Calculated properties

When HfNb6C2N5 [Imm2] (at 12 GPa) is calculated with r2SCAN meta-GGA, the atomic volume is 10.7 A^3/atom. When Pd8YLa3Cd4 [No. 166] is calculated with MS-B86bl, the atomic volume is 21.6 A^3/atom. We ran r2SCAN+D3(BJ) on Bi2Sc4SeS [No. 119] and found that its atomic volume is 22.8 A^3/atom. When V3Mn2ReCo3Pt3 [P-1] (+1.5% biaxial strain in the (100) plane) is calculated with r2SCAN meta-GGA (remark: doubtful), the atomic volume is 13.7 A^3/atom. We ran HSE06 hybrid DFT on lanthanum yttrium oxide [No. 148] (R-3 ordered phase, 56% dissimilar pairs) and found that its atomic volume is 15.8 A^3/atom. We ran EAM (force field) on Mo3Ti4 [No. 12] and found that its atomic volume is 16.8 A^3/atom. When CuNa2F4 [No. 14] ((010) biaxial strain, ε = -1.2%) is calculated with DFT (PBEsol), the atomic volume is 12.1 A^3/atom. In experiments on unstrained CuNa2F4 (P21/c), the volume is 12.26 Å³/atom (diffraction). When ZnHf8 [No. 139] is calculated with PET-OMat-S (machine-learned potential), the atomic volume is 21.6 A^3/atom. When Al2Mo3 [No. 127] (under 10 GPa) is calculated with DFT-LDA, the atomic volume is 14.1 A^3/atom. We ran PET-OMat-S (machine-learned potential) on Pt9MnSc2 [No. 139] (remark: not the ground state) and found that its atomic volume is 15.7 A^3/atom. When CoW4Nb5 [No. 123] is calculated with DFT (PBEsol), the atomic volume is 16.0 A^3/atom. We ran DFT (PBEsol) on MoKCsOF5 [No. 44] ((010) biaxial strain, ε = +2%) and found that its atomic volume is 19.9 A^3/atom. We ran DFT (PBEsol) on HfTiP [P-62m] and found that its atomic volume is 15.6 A^3/atom. When Sc4TiNi5 [P4/mmm] is calculated with DFT (PBEsol), the atomic volume is 14.8 A^3/atom. We ran DFT (PBEsol) on LaNaCs2Br2Cl4 [No. 123] (P4/mmm ordered phase, 33% dissimilar pairs) and found that its atomic volume is 35.9 A^3/atom. We ran SevenNet-0 (machine-learned potential) on Mo7Pt [P4/mmm] and found that its atomic volume is 15.8 A^3/atom. We ran SevenNet-l3i5 (machine-learned potential) on ZrAl4GeO10 [No. 38] and found that its atomic volume is 10.9 A^3/atom. When W2Si3 [No. 12] is calculated with PET-OMAD-S (machine-learned potential), the atomic volume is 15.0 A^3/atom. When HgCdBeSe3 [No. 8] is calculated with DFT (PBEsol), the atomic volume is 24.0 A^3/atom. We ran DFT (PBEsol) on Sn2TiLu3N2 [No. 156] and found that its atomic volume is 17.3 A^3/atom. We ran r2SCAN meta-GGA on RuV5Ge2 [No. 115] ([100] axis strained uniaxially by -0.8%) and found that its atomic volume is 13.1 A^3/atom. We ran MACE-MPA-0 (machine-learned potential) on Al3InP4 [No. 38] ((100) biaxial strain, ε = -2%) and found that its atomic volume is 21.6 A^3/atom. When Sn3P4 [P-43m] (-0.8% biaxial strain in the (111) plane) is calculated with r2SCAN meta-GGA, the atomic volume is 24.9 A^3/atom. We ran DFT (PBEsol) on Cu3AgZn2Si2S8 [C2] and found that its atomic volume is 18.2 A^3/atom.